DFT results

HSE06 run on orthorhombic NiO2F (C2221), (110) slab, 4.0 Å film (remark: doubtful) finished: electron affinity = 5.08 eV
r²SCAN run on triclinic barium arsenide (Ba5As2) (P-1), neutral vacancy on the Ba sublattice (3-fold site), 28-atom cell finished: average outward displacement of the defect's nearest neighbors = 0.287 Å, maximum host-atom displacement = 0.568 Å
PET-OMAD-S (machine-learned potential) run on rhombohedral vanadium nitride (V3N2) (R-3c) (remark: without LO-TO splitting) finished: highest phonon wavenumber at q = 0 (without LO–TO splitting) = 671 cm-1
RPA@r²SCAN run on monoclinic V3Si5Ge (C2) finished: ΔH_mix relative to VSi2 (P6422) and VGe2 (P6422) = 14.78 meV per atom
r²SCAN+D3(BJ) run on monoclinic hafnium platinum sulfide (Hf4PtS10) (C2/m), two-dimensional (2D) nanosheet, 1 layer finished: CBM effective mass = 0.71 m0
SOGGA run on cubic Y-Sc-Rh-Ni compound YScRhNi (F-43m), Sc-site Nb, 1 in 8 (remark: doubtful: it includes the strain energy of another functional's geometry) finished: substitution energy E_sub = 1.39 eV
HSE06 run on monoclinic lanthanum yttrium lutetium oxide (La2YLuO6) (P21/c) finished: cell parameter a = 5.838 Å, b-axis length = 6.040 Å, c-axis length = 10.28 Å, cell angle beta (conventional cell) = 124.5 deg
HSE12s run on monoclinic Fe-Pt-Ni compound Fe4Pt3Ni (C2/m), Pt-site Co (next to 8 Fe, 2 Ni and 2 Pt), 16.7% Co (remark: doubtful: the cells may be in different spin or electronic states, so their differences needn't come from the stated change) finished: density of electronic states g(E) within roughly 0.4 eV on either side of the Fermi level = 0.308 states/eV per atom, spin polarization ratio near the Fermi energy = -43.00 %, total magnetization of the cell = 31.66 μB, highest spin magnetic moment among all atomic sites = 3.653 μB
PET-OMAD-S (machine-learned potential) run on tetragonal hafnium titanium nitride (HfTi4N4) (I4/m), neutral vacancy on the Ti sublattice, 36-atom cell, from the pure elements finished: formation energy E_f = 3.95 eV
r²SCAN run on rhombohedral zinc indium iron oxide (Zn3InFeO6) (R3m), neutral vacancy on the O sublattice (site 5 of 6), 33-atom cell (remark: not the ground state) finished: density of electronic states g(E) within roughly 0.4 eV on either side of the Fermi level = 0.176 states/eV per atom, spin polarization ratio near the Fermi energy = 42.12 %, total magnetization of the cell = 14.5 μB, highest spin magnetic moment among all atomic sites = 4.063 μB
HSE06 run on scandium monoarsenide, (001) thin film, about 14 Å thick, with Ti for the outermost Sc finished: calculated energy gap = 0.00 eV
PBEsol run on orthorhombic yttrium iridium gold silicide (Y2Ir3AuSi4) (C222), Si-site As (site 2 of 3), 1 in 12 finished: cell parameter a = 5.872 Å, b-axis length = 5.854 Å, c-axis length = 9.838 Å, doped-site bond distance d_avg, averaged over the 4 nearest neighbours = 2.434 Å, change in cell volume per atom = 0.691 %
r²SCAN+D3(BJ) run on monoclinic ordered Ga0.6Al0.4P (C2), (100) slab, 8.6 Å film finished: IP = 4.98 eV
r²SCAN+D3(BJ) run on trigonal In4NP3 (P3m1), (11-20) slab, 10.0 Å film finished: surface formation energy = 0.61 J/m^2
rMS-RPBEl run on tetragonal LiBrF4 (I-4) (remark: doubtful: it includes the strain energy of another functional's geometry) finished: ΔH_f = -1.46 eV per atom
rev-vdW-DF2 run on ilmenite zinc tin trioxide finished: calculated largest energy gap near the Fermi level = 1.634 eV, calculated energy gap between occupied and unoccupied states = 1.634 eV; vs expt.: band gap 3.7 eV (powder, optical absorption)